Computed values

InAl3N2As2 in P3m1, #156 by LDA => elastic modulus C33 206.0 GPa, elastic modulus C44 38.50 GPa, Poisson's ratio (Hill) 0.321, empirical Vickers hardness estimate 6.250 GPa, longitudinal sound speed in the polycrystalline material 5.885 km s⁻¹, S-wave velocity of the polycrystalline material 3.020 km s⁻¹
V2Pd in P4/nmm, #129 by PBEsol => elastic modulus C33 254.0 GPa, elastic modulus C44 50.34 GPa, Poisson's ratio (Hill) 0.372, longitudinal sound speed in the polycrystalline material 5.684 km s⁻¹, S-wave velocity of the polycrystalline material 2.567 km s⁻¹, Debye temperature ΘD from the average sound velocity 361.9 K
WC-type niobium(III) nitride by PBEsol => elastic modulus C33 811.3 GPa, elastic modulus C44 234.6 GPa, Poisson's ratio (Hill) 0.224, longitudinal sound speed in the polycrystalline material 8.787 km s⁻¹, S-wave velocity of the polycrystalline material 5.238 km s⁻¹, Debye temperature ΘD from the average sound velocity 784.9 K [measured: NbN (hexagonal epsilon-NbN, P63/mmc): Poisson's ratio 0.272 (ceramic, 300 K, ultrasonic interferometry), longitudinal speed of sound 8.77 km/s (ceramic, 300 K, ultrasonic interferometry), transverse speed of sound 4.91 km/s (ceramic, 300 K, ultrasonic interferometry); NbN (phase not stated): Debye temperature 309 K]
In3BP4 in P-4m2 by PBEsol => elastic modulus C33 134.3 GPa, elastic modulus C44 45.47 GPa, Poisson's ratio (Hill) 0.300, empirical Vickers hardness estimate 5.557 GPa, longitudinal sound speed in the polycrystalline material 5.258 km s⁻¹, S-wave velocity of the polycrystalline material 2.809 km s⁻¹
LaHAt2 in P6_3/mmc, #194 by rVV10 => elastic modulus C33 36.38 GPa, elastic modulus C44 8.35 GPa, Poisson's ratio (Hill) 0.265
MgSnCu3Ag in R3m by PBEsol => elastic modulus C33 174.6 GPa, elastic modulus C44 47.21 GPa, Poisson's ratio (Hill) 0.298, longitudinal sound speed in the polycrystalline material 4.687 km s⁻¹, S-wave velocity of the polycrystalline material 2.515 km s⁻¹, Debye temperature ΘD from the average sound velocity 336.7 K
Ti3SSe5 in P3m1 by rVV10 => elastic modulus C33 43.95 GPa, elastic modulus C44 13.07 GPa, Poisson's ratio (Hill) 0.251
SbTlF6 in R-3, #148 by PBEsol => elastic modulus C33 5.40 GPa, elastic modulus C44 3.42 GPa, Poisson's ratio (Hill) 0.062, longitudinal sound speed in the polycrystalline material 1.033 km s⁻¹, S-wave velocity of the polycrystalline material 0.706 km s⁻¹, Debye temperature ΘD from the average sound velocity 79.78 K